According to PBEsol, the Ta-Ni compound Ta3Ni [No. 123] has a mean atomic volume of 16 A^3/atom.
According to PET-OMat-S+D3(BJ) (machine-learned potential), HfS3 (hafnium trisulfide) [No. 11] (uniaxial strain ε = +1% along [100]) has a mean atomic volume of 20 A^3/atom.
At the r2SCAN level, Sr2TeH2 [No. 139] shows a mean atomic volume of 23 A^3/atom.
At the LDA level, Bi2Zr2Sc4ON [No. 139] shows a mean atomic volume of 17 A^3/atom.
According to r2SCAN, the Sc-Ta-Mo compound ScTaMo4 [No. 216] has a mean atomic volume of 17 A^3/atom.
According to r2SCAN, Ba4SbI5 [C2/m] has a mean atomic volume of 52 A^3/atom.
At the vdW-DF-cx level, Ti2PdAl3 [R-3m] shows a mean atomic volume of 16 A^3/atom.
At the PBEsol level, M-type yttrium tantalate shows a mean atomic volume of 12 A^3/atom. Experimentally, YTaO4 (P2/c) has a volume of 12.22 Å³/atom (diffraction).
According to HSE06+D3(BJ), ScSbSe3 [No. 11] (uniaxial strain ε = -1% along [100]) has a mean atomic volume of 25 A^3/atom.
At the PET-MAD-S 1.6 (machine-learned potential) level, Ag3PS4 (silver thiophosphate) [No. 31] shows a mean atomic volume of 21 A^3/atom. Measurements on it find a volume of 21.32 Å³/atom (diffraction).
According to PBEsol, the Mg-Mn-Co compound MgMnCo2 [No. 123] ((001) biaxial strain, ε = -2.25%) has a mean atomic volume of 12 A^3/atom.
According to PBEsol, AlInPAs [No. 25] (uniaxial strain ε = +0.75% along [001]) has a mean atomic volume of 24 A^3/atom.